| crystal | space group | functional | E$_{form}$ [eV atom⁻¹] | measured |
|---|---|---|---|---|
| La$_4$Pb$_2$O | I4/mmm, tetragonal | r2SCAN | -1.42 | - |
| Zr$_6$AgIn | Fm$\bar{3}$m, cubic | r2SCAN | -0.14 | - |
| Ce$_3$BiO$_4$ | P4/mmm, tetragonal | r2SCAN | -3.23 | - |
| Fe5Ga3 | Cmmm | r2SCAN | -0.09 | - |
| CaMgZnAs2 | P3m1 | r2SCAN+rVV10 | -0.97 | - |
| Hf3TiN4 | R-3m | PBEsol | -1.87 | - |
| β-Ca$_3$Al$_2$N$_4$ | - | r2SCAN | -1.33 | - |
| NaPd3Si2 | Imm2 | r2SCAN | -0.64 | - |
| olivine-type CaYGaO4 | Pnma | r2SCAN | -3.10 | - |
| AgCuHgSnTe$_4$ | I$\bar{4}$, tetragonal | HSE06 | -0.26 | - |
| Mg$_2$Ga$_2$Te$_2$S$_3$ | P$\bar{3}$m1, trigonal | r2SCAN+rVV10 | -1.03 | - |
| AgPt$_2$Se$_4$ | P2/m, monoclinic | r2SCAN+rVV10 | -0.35 | - |
| RbZn(SO$_4$)Cl | P2$_1$/c, monoclinic | r2SCAN | -1.78 | - |
| Ag2CuAsS4 | I-4 | r2SCAN+rVV10 | -0.19 | - |
| CdSbAs | C2, monoclinic | r2SCAN+rVV10 | -0.07 | - |
| La$_2$Mg$_2$Al$_{15}$ | R$\bar{3}$m, rhombohedral | r2SCAN | -0.20 | - |
| PbGa$_2$O$_4$ | Ama2, orthorhombic | r2SCANh | -1.86 | - |
| B2 ScPt | Pm$\bar{3}$m, cubic | PBEsol | -1.21 | formation enthalpy = -209.6 kJ/mol, or -1.086 eV/atom |
| Ba$_2$NiWO$_6$ | Fm$\bar{3}$m, cubic | r2SCAN+U | -2.62 | - |
| La$_3$BiO$_6$ | Cmcm, orthorhombic | r2SCAN | -3.10 | - |
| V$_2$Ni | P4$_2$/mnm, tetragonal | r2SCAN | -0.18 | - |
| Mg2GeO4 | Fd-3m | r2SCAN | -2.57 | - |
| Hf2MoAl3 | R-3m | r2SCAN | -0.45 | - |
| MgFeTi(PO$_4$)$_3$ | R3c, rhombohedral | r2SCAN+U | -2.65 | - |